Calculated properties

cubic NbAlSrBaO6 (F-43m); GGA-PBEsol; volume: 12.2 Å³ per atom
Al2B6N5P3 (P3m1); GFN1-xTB (tight binding) (remark: without LO-TO splitting); highest zone-center phonon frequency: 1017 cm⁻¹
tetragonal calcium thioaluminate (CaAl2S4) (P-42m); HSE06; calculated smallest direct gap: 3.901 eV [experimental value: CaAl2S4 (Fddd): band gap = 4.63 eV (single crystal, 300 K, optical energy gap)]
stannite CZGeS (I-42m), +0.8% [001] uniaxial strain; r²SCAN; lowest optical phonon at the zone centre (negative if imaginary): 82.89 cm⁻¹